DFT results

DFT (r2SCAN) run on MgCd2Zn2O5 [I-4m2, #119], point defect Al_Zn, on 1 of 10 sublattice sites finished: lattice constant a = 3.325 Å, unit-cell edge length c = 24.21 Å, ⟨d⟩ from the doped site to its 4 NNs = 1.792 Å, relative change in mean atomic volume = -0.364 %
DFT (r2SCAN) run on Y4AuCu2Zn [R-3m], Li substituting for Au, 1 in 4 finished: lattice constant a = 4.983 Å, unit-cell edge length c = 24.45 Å, ⟨d⟩ from the doped site to its 8 NNs = 3.092 Å, relative change in mean atomic volume = 0.239 %
hybrid DFT (HSE06) run on RbVN2 [Fd-3m], Nb substituting for V, 12.5% Nb finished: lattice constant a = 8.282 Å, ⟨d⟩ from the doped site to its 4 NNs = 1.900 Å, relative change in mean atomic volume = 2.876 %
DFT (r2SCAN) run on Fe6Ga2N [P4/mmm] finished: lattice constant a = 3.760 Å, unit-cell edge length c = 7.433 Å
DFT (PBEsol) run on CsCeS2 [R-3m, #166], point defect Cl_S, on 1 of 14 sublattice sites finished: lattice constant a = 4.171 Å, unit-cell edge length c = 23.85 Å, ⟨d⟩ from the doped site to its 3 NNs = 2.978 Å, relative change in mean atomic volume = -0.253 %
hybrid DFT (HSE06) run on Bi2Se3O10 [C2/c, #15] finished: lattice constant a = 16.17 Å, lattice parameter b = 7.739 Å, unit-cell edge length c = 8.102 Å, conventional unit cell angle β = 112.7 deg [lab value: b = 7.438 Å (single crystal, 173 K, single-crystal X-ray diffraction, on the paper's own axes)]
DFT (r2SCAN) run on Mo3Ir [Pm-3n], Mg substituting for Ir, 1 in 8 finished: lattice constant a = 4.972 Å, ⟨d⟩ from the doped site to its 12 NNs = 2.782 Å, relative change in mean atomic volume = 0.276 %
DFT (r2SCAN) run on Zr3MoSi2 [Pmc21] finished: lattice constant a = 3.506 Å, lattice parameter b = 9.079 Å, unit-cell edge length c = 6.971 Å
DFT (r2SCAN) run on MnFe2Si [Fm-3m, #225], point defect In_Si, on 1 of 8 sublattice sites (remark: doubtful: the run may have ended in a false, metastable or unconverged electronic or spin state) finished: lattice constant a = 5.687 Å, ⟨d⟩ from the doped site to its 8 NNs = 2.605 Å, relative change in mean atomic volume = 7.709 %
DFT (r2SCAN) run on YZn4In [Cmmm, #65] finished: lattice constant a = 5.180 Å, lattice parameter b = 9.978 Å, unit-cell edge length c = 4.240 Å, theoretical density = 7.051 g/cm^3, average nearest-neighbor distance ⟨dNN⟩ = 2.680 Å, average bond length from In to its 8 closest atoms = 2.835 Å
DFT (r2SCAN) run on scandium monosilicide [Pnma, #62] finished: lattice constant a = 7.398 Å, lattice parameter b = 3.663 Å, unit-cell edge length c = 5.344 Å, theoretical density = 3.350 g/cm^3, average nearest-neighbor distance ⟨dNN⟩ = 2.591 Å, shortest interatomic distance = 2.413 Å [lab value: ScSi (Cmcm): density 3.363 g/cm³ (X-ray)]
rVV10 run on In4SSe2Te3 [Cm, #8] finished: lattice constant a = 7.367 Å, lattice parameter b = 4.144 Å, unit-cell edge length c = 19.79 Å
DFT (r2SCAN) run on Ba3STeSe [P2/m] finished: lattice constant a = 8.219 Å, lattice parameter b = 4.743 Å, unit-cell edge length c = 11.65 Å, theoretical density = 4.760 g/cm^3, average nearest-neighbor distance ⟨dNN⟩ = 3.318 Å, conventional unit cell angle β = 90.00 deg
DFT (r2SCAN) run on Cu2ZnSnS4 [I-4], O substituting for S, 1 in 16 finished: lattice constant a = 5.396 Å, unit-cell edge length c = 10.73 Å, ⟨d⟩ from the doped site to its 4 NNs = 2.300 Å, relative change in mean atomic volume = -1.486 %
DFT (r2SCAN) run on YScN2 [R-3m, #166] finished: lattice constant a = 3.326 Å, unit-cell edge length c = 16.29 Å
DFT (r2SCAN) run on Y4Ge7 [P21, #4], point defect In_Ge (site 2 of 7), on 1 of 28 sublattice sites finished: lattice constant a = 5.871 Å, lattice parameter b = 11.80 Å, unit-cell edge length c = 7.460 Å, ⟨d⟩ from the doped site to its 3 NNs = 2.630 Å, relative change in mean atomic volume = 1.000 %
DFT (PBEsol) run on TmNi4Au [F-43m, #216] finished: lattice constant a = 6.844 Å [lab value: a = 6.982 Å (MgSnCu4 type, X-ray diffraction)]
DFT (r2SCAN) run on hexagonal Y3Ge5 [P-62c, #190] finished: lattice constant a = 6.902 Å, unit-cell edge length c = 8.334 Å
DFT (r2SCAN) run on Cd6STe5 [C222, #21], point defect Sb_Te (site 1 of 3), on 1 of 20 sublattice sites finished: lattice constant a = 6.469 Å, lattice parameter b = 19.36 Å, unit-cell edge length c = 6.397 Å, ⟨d⟩ from the doped site to its 4 NNs = 2.802 Å, relative change in mean atomic volume = -0.049 %
DFT (PBEsol) run on IrCoNiAl3 [P3m1], Ru substituting for Ni, 1 in 6 finished: lattice constant a = 4.113 Å, unit-cell edge length c = 5.053 Å, ⟨d⟩ from the doped site to its 14 NNs = 2.703 Å, relative change in mean atomic volume = 0.625 %
DFT (r2SCAN) run on AgCuO2 [P63/mmc, #194] finished: lattice constant a = 2.961 Å, unit-cell edge length c = 12.31 Å
DFT (PBEsol) run on YTl2InBr6 [R3, #146], point defect Pb_Tl (site 2 of 2), on 1 of 6 sublattice sites finished: lattice constant a = 8.115 Å, unit-cell edge length c = 18.65 Å, ⟨d⟩ from the doped site to its 6 NNs = 3.141 Å, relative change in mean atomic volume = -4.141 %
DFT (r2SCAN) run on BeV2O6 [C2, #5], point defect N_O (site 3 of 3), 4.17% N substitution finished: lattice constant a = 9.195 Å, lattice parameter b = 3.676 Å, unit-cell edge length c = 6.291 Å, ⟨d⟩ from the doped site to its 3 NNs = 1.968 Å, relative change in mean atomic volume = 0.767 %
DFT (PBEsol) run on PdTl2F6 [Fm-3m, #225] finished: lattice constant a = 8.530 Å